{"formula": "monoclinic Sr2Sb2O2Se3", "sg": "C2/c", "case": "spin-restricted", "xc": "r²SCAN", "volume per atom [Å^3/atom]": 25.1, "experiment": "Sr2Sb2O2Se3 (P21/c): volume = 24.05 Å³/atom (295 K, diffraction)"}
{"formula": "monoclinic Ta3In2Cl9", "sg": "C2/m", "xc": "r2SCAN+rVV10", "crystal density [g/cm3]": 5.24, "energy relative to competing phases [meV/atom]": -17, "atomisation energy per atom [eV atom⁻¹]": 4.43}
{"formula": "Cs5AuTe2", "sg": "Cmcm", "xc": "PBE", "crystal density [g/cm3]": 2.98, "energy relative to competing phases [meV/atom]": 82, "atomisation energy per atom [eV atom⁻¹]": 2.21}
{"formula": "cubic TlCs2SbCl6", "sg": "Fm-3m", "xc": "r2SCAN+rVV10", "volume per atom [Å^3/atom]": 35.0}
{"formula": "TlLuSe2", "sg": "R-3m", "case": "start: r²SCAN", "xc": "GW (G₀W₀@r2SCAN)", "calculated energy gap [eV]": 1.88}
{"formula": "tetragonal Fe5Na3O8", "sg": "P-4", "xc": "r2SCAN+rVV10", "crystal density [g/cm3]": 3.96, "energy relative to competing phases [meV/atom]": 69, "atomisation energy per atom [eV atom⁻¹]": 4.83}
{"formula": "Ca3Ti3Ni4Si4", "sg": "P-3m1", "xc": "PBE", "energy relative to competing phases [meV/atom]": 93, "atomisation energy per atom [eV atom⁻¹]": 4.79, "DOS at the Fermi level [per eV per atom]": 0.74}
{"formula": "LiFeO2", "sg": "I-42d", "xc": "PBE+U", "net magnetic moment μ [μB per atom]": 0.00}